Simulation summary

When BaAl2 [Fd-3m] is calculated with PBEsol+D3(BJ), the average volume per atom is 23.5 Å³/atom.
When h-BN [P63/mmc] (+0.5% uniaxial strain along [1-100]) is calculated with rev-vdW-DF2, the average volume per atom is 9.0 Å³/atom. In the lab, unstrained BN (P63/mmc) shows a volume of 9.04 Å³/atom (diffraction).
When SnIn [Fd-3m] is calculated with vdW-DF2, the average volume per atom is 34.3 Å³/atom.
We ran r²SCAN on PtCuAsS2 [Cmc21] (uniaxial [010] strain of +2.4%) and found that its average volume per atom is 17.7 Å³/atom. In experiments on unstrained PtCuAsS2 (Cmc21), the volume is 17.45 Å³/atom (diffraction).
When LaAlO3 [P3m1] is calculated with r²SCAN, the average volume per atom is 13.5 Å³/atom. Experiment gives LaAlO3 (Pm-3m) a volume of 11.08 Å³/atom (diffraction).
We ran vdW-DF on BaPbZr2O6 [Pmm2] (biaxial ε∥ = +1.5%, (001) plane) and found that its average volume per atom is 15.9 Å³/atom.
We ran GGA-PBEsol on Mo2NbCN2 [Pm] and found that its average volume per atom is 10.9 Å³/atom.
We ran GGA-PBEsol on CoFe [C2/m] and found that its average volume per atom is 10.9 Å³/atom. Experiment gives CoFe (Pm-3m) a volume of 11.66 Å³/atom (diffraction).
When Pt6GaAl [P4/mmm] (at 1.5 gigapascals) is calculated with MACE-MPA-0 (machine-learned potential), the average volume per atom is 15.1 Å³/atom.
We ran r²SCAN on HgZnSe2 [P63mc] (P3m1 atomic arrangement with 50% mixed pairs) and found that its average volume per atom is 26.0 Å³/atom.
We ran GGA-PBE on V3NbC4 [P4/mmm] and found that its average volume per atom is 9.7 Å³/atom.
When CdZnTe2 [P3m1] is calculated with GGA-PBE, the average volume per atom is 32.7 Å³/atom.
We ran GGA-PBE on rhombohedral KNbO3 [R3m] and found that its average volume per atom is 13.4 Å³/atom. When KNbO3 (P4mm) is measured, the volume is 12.98 Å³/atom (diffraction).
When TaNbAsP [Pmm2] (uniaxial [010] strain of -0.8%) is calculated with PET-OMAD-S (machine-learned potential), the average volume per atom is 16.3 Å³/atom.
We ran GGA-PBEsol on NbW2Mo2Si10 [Fmmm] (biaxial ε∥ = -0.8%, (100) plane) and found that its average volume per atom is 13.4 Å³/atom.
When Pb3ZrNb2O9 [P4mm] (uniaxial [001] strain of +1.6%) is calculated with GGA-PBEsol, the average volume per atom is 13.7 Å³/atom.